{"compound": "strontium titanate", "space_group": "Pm-3m, cubic", "method": "dielectric-dependent hybrid r²SCAN", "calculated energy gap including spin-orbit interaction [eV]": 3.74, "expt.": "band gap = 3.26 eV (an indirect gap, at a low temperature, by optical absorption, on a single crystal)"}
{"compound": "cadmium sulfide", "space_group": "F-43m, cubic", "method": "dielectric-dependent hybrid r²SCAN", "calculated energy gap including spin-orbit interaction [eV]": 2.63, "expt.": "band gap = 2.42 eV (sphalerite, 298 K)"}